formula & symmetry & case & functional & remark & mean atomic volume [Å^3/atom] & experiment \\
\hline
Ca2Cu2Ga & C2/m & - & PET-OMat-S (machine-learned potential) & - & 21 & - \\
orthorhombic Ge1 Mg1 O8 Zn5 & Immm, #71 & - & r2SCAN+D3(BJ)-ATM & - & 10 & - \\
SrCa2SSe2 & Immm & -2.4% biaxial strain in the (001) plane & DFT-HSE06 & - & 26 & - \\
orthorhombic Ni1 Sb1 Sn1 & Pmn2$_{1}$, #31 & - & SevenNet-l3i5 (machine-learned potential) & doubtful: it relaxed to a cell whose proportions differ from the given one's by over 8% & 21 & - \\
hexagonal Mo1 Ni1 Ru2 & P$\bar{6}$m2, #187 & at 6 GPa & vdW-DF-cx & - & 13 & - \\
Sc3NiCu2 & P4/mmm & - & PET-OMat-S (machine-learned potential) & - & 17 & - \\
C5Ge3Si2 & R3m & - & SevenNet-0 (machine-learned potential) & - & 12 & - \\
tetragonal Ga1 Hf1 Ir2 & I4/mmm, #139 & -2.4% biaxial strain in the (001) plane & PET-OMat-S (machine-learned potential) & - & 16 & - \\
orthorhombic Pd1 Zn2 Zr1 & Imm2, #44 & - & DFT-PBEsol & - & 16 & - \\
orthorhombic B2 Ni1 & Pmmn, #59 & - & DFT-PBEsol & - & 8 & - \\
KNO3 & R3m & - & DFT-PBEsol & - & 15 & volume = 15.04 Å³/atom (123 K, diffraction) \\
tetragonal Ge1 K2 Mg1 Se4 & I$\bar{4}$2m, #121 & - & rev-vdW-DF2 & - & 27 & - \\
cubic As1 Rh1 Se1 & P2$_{1}$3, #198 & - & GAM & - & 19 & - \\
AgPbTeF & P4/nmm & - & SevenNet-l3i5 (machine-learned potential) & - & 24 & - \\
orthorhombic Ge1 Mg2 O4 & Imma, #74 & at 4 GPa & rigid-ion Morse (force field) & - & 10 & Ge1 Mg2 O4 (Fd-3m) at ambient pressure: volume = 10.01 Å³/atom (diffraction) \\
monoclinic Br1 Cl3 Cs1 I2 Rb1 Sn1 & C2, #5 & - & vdW-DF-C09 & - & 34 & - \\
Ti4C3N & Cmmm & - & TM & - & 10 & - \\
rhombohedral At1 Ba2 K1 O6 & R$\bar{3}$, #148 & - & HISS & - & 17 & - \\
BaSi2 & P4332 & -1% biaxial strain in the (111) plane & DFT-HSE06 & - & 25 & unstrained BaSi2 (P-3m1): volume = 25.20 Å³/atom (diffraction) \\
cubic Mo1 V4 Zr1 & F$\bar{4}$3m, #216 & - & DFT-PBEsol & - & 15 & - \\
GeC & R-3m & - & PET-OMat-S (machine-learned potential) & - & 13 & - \\
C2GeSi5 & P3m1 & - & DFT-HSE06 & - & 15 & - \\
tetragonal Fe5 Li1 & P4/mmm, #123 & - & DFT-HSE06 & - & 13 & - \\
W6SiAs & Pm-3 & - & DFT-PBEsol & - & 15 & - \\